The (11-20) surface of Si2CGe [P3m1] (3.4 Å film) was studied in PBE+D3(BJ), where its calculated smallest direct gap equals 0.608 eV.
As measured, bulk RuGe0.5Si0.5 (alloy, P213) has a band gap of 0.2 eV (electrical transport). Within HSE03, the (001) surface plane of ordered RuGe0.5Si0.5 [P2_1, no. 4] (9.5 Å thick) (remark: doubtful: the step to a band edge, which was taken from another method's bands, may not hold here) is found to have a calculated smallest direct gap of 0.389 eV.
A nanosheet of brucite (H2MgO2) (thickness of 3 layers) was studied in HSE06@PBE, where its calculated smallest direct gap equals 5.055 eV.
Within DFT-HSE06, the (11-20) surface plane of Al3NP2 [P3m1, no. 156] (7.2 Å thick) is found to have a calculated smallest direct gap of 2.529 eV.
The (110) surface plane of alpha-lithia (13.1 Å thick) was studied in HSE06@PBE, where its calculated smallest direct gap equals 4.860 eV.
ordered In0.5Ga0.5Se0.5Te0.5 [R3m, no. 160] was studied in HSE06@PBE, where its calculated smallest direct gap equals 0.861 eV.
The (10-10) surface plane of silver hydrogen fluoride [R-3m, no. 166] (5.6 Å thick) was studied in DFT-PBE, where its calculated smallest direct gap equals 1.132 eV.
Measurements on Bi2Se3 (tetradymite-type layered, R-3m) find an optical gap of 0.82 eV (few layers, film, 2 layers, optical absorption). Within PBE+D3(BJ), a nanosheet of rhombohedral bismuth triselenide [R-3m, no. 166] (1-layer-thick film) is found to have a calculated smallest direct gap of 1.305 eV.
A nanosheet of MoSeTe [P-3m1, no. 164] (1-layer-thick film) was studied in DFT-PBE, where its calculated smallest direct gap equals 1.294 eV.
Within DFT-HSE06, the (001) surface of Th2CeO6 [Immm] (5.8 Å film) is found to have a calculated smallest direct gap of 3.113 eV.
The (11-20) surface plane of ordered In0.2Ga0.2Al0.6As [R3m, no. 160] (6.2 Å thick) was studied in DFT-HSE06, where its calculated smallest direct gap equals 1.048 eV.
In experiments on bulk ZnO (P63mc), the band gap is 3.37 eV (powder, 10 K, photoluminescence). Within HSE06@PBE, the (110) surface of ZnO [P42/mnm] (13.7 Å film) is found to have a calculated smallest direct gap of 2.709 eV.